PBEsol gives FeCo2 (11-20) in P-3m1 (film thickness 3.7 Å) a largest spin moment on one atom of 2.858 μB.
rev-vdW-DF2 predicts that CoNiBr4 in C2/m has a largest spin moment on one atom of 2.370 μB.
PBEsol predicts that Mg3MnO4 in C2/m has a largest spin moment on one atom of 4.032 μB.
PBE+U gives MgMnO3 in R-3 a largest spin moment on one atom of 3.046 μB. Experimentally, it has an ordered moment of 2.527 μB (for Mn, 3 K, powder neutron diffraction).